According to BEEF-vdW, CaIn2Se4 (I422) has a volume of 29.3 Å³ per atom.
At the PBEsol level, ordered MgS0.2Se0.8 (Immm) (at 8 GPa) shows a volume of 17.8 Å³ per atom.
At the LDA level, CdAt2 (P42/nmc) shows a volume of 41.5 Å³ per atom.
At the r²SCAN level, CrRu2Pb (R-3m) shows a volume of 15.5 Å³ per atom.
According to r²SCAN, Sr2SiO4 (Fddd) has a volume of 15.1 Å³ per atom.
At the PET-OMAD-S (machine-learned potential) level, LiNbO3-type ZnGeO3 (R3c) (under uniaxial strain of +1% in the [11-20] direction) shows a volume of 9.6 Å³ per atom.
According to HSE06, AlB2P2As (Imm2) (under biaxial strain of +0.5% in the (100) plane) has a volume of 15.0 Å³ per atom.
At the PET-MAD-S 1.6 (machine-learned potential) level, Sr2AlTaO6 (I4/m) shows a volume of 11.8 Å³ per atom.
According to r²SCAN, TiCu5 (F-43m) has a volume of 12.5 Å³ per atom.
At the MACE-MPA-0 (machine-learned potential) level, Y3Au2Ga (P4/mmm) (+1.5% uniaxial strain along [100]) shows a volume of 23.5 Å³ per atom.
At the WC level, BeZnSe2 (P3m1) (under uniaxial strain of -4.5% in the [0001] direction) shows a volume of 19.2 Å³ per atom.
At the PET-OMat-S (machine-learned potential) level, In4BAs3Sb2 (Cm) shows a volume of 28.2 Å³ per atom.
At the r²SCAN level, NbVAu2 (P4/mmm) (under biaxial strain of -0.75% in the (110) plane) shows a volume of 16.2 Å³ per atom.
At the mBEEF level, ScHfIrRh (F-43m) shows a volume of 16.7 Å³ per atom.
At the PBEsol level, BeGaAlSe4 (I-4) (under biaxial strain of +1.6% in the (001) plane) shows a volume of 22.3 Å³ per atom.
According to r²SCAN, Sc6Sn2SiTe3 (C2/m) has a volume of 24.9 Å³ per atom.
According to AM05, ordered PbSi0.25Ge0.75 (P3m1) (under biaxial strain of -1.5% in the (10-10) plane) has a volume of 31.2 Å³ per atom.
According to PET-MAD-S 1.6 (machine-learned potential), KCuCl2 (R-3m) has a volume of 35.1 Å³ per atom.
According to r²SCAN, NaLaGeO4 (P4/nmm) has a volume of 12.7 Å³ per atom.
According to LDA, LiAg2Ge (Fm-3m) has a volume of 15.0 Å³ per atom. Experiment gives it a volume of 15.82 Å³/atom (diffraction).
At the optPBE-vdW level, FeRh3Al2 (P4/mmm) shows a volume of 13.6 Å³ per atom.
According to HSE06, FeGa2Te4 (P-42m) (-3.6% uniaxial strain along [001]) (remark: not the ground state) has a volume of 30.6 Å³ per atom.
According to PBEsol, Cu3In2RhO6 (C2/m) has a volume of 13.0 Å³ per atom.
At the PET-OMat-S (machine-learned potential) level, InAl3P3As (Amm2) (at 2 GPa) shows a volume of 22.2 Å³ per atom.
At the r²SCAN level, ordered Si0.5Ge0.5 (P-6m2) shows a volume of 21.3 Å³ per atom.
According to HSE06, CsRb3Co2O4 (Amm2) has a volume of 24.6 Å³ per atom.
At the HSE06 level, Ca4Ga2Al (R-3m) shows a volume of 28.3 Å³ per atom.
At the HSE12s level, MgScCu2 (Immm) shows a volume of 16.7 Å³ per atom.
At the r²SCAN level, HfZrTi2Ta4Ge4 (Amm2) (at 8 GPa) shows a volume of 17.0 Å³ per atom.
At the SevenNet-0 (machine-learned potential) level, LaIrAl (P-62m) shows a volume of 21.1 Å³ per atom.
At the PBEsol level, FrBrCl (C2/m) shows a volume of 41.8 Å³ per atom.
At the AM05 level, Rb2CdF2Cl2 (I4/mmm) (at 4.5 GPa) shows a volume of 21.4 Å³ per atom.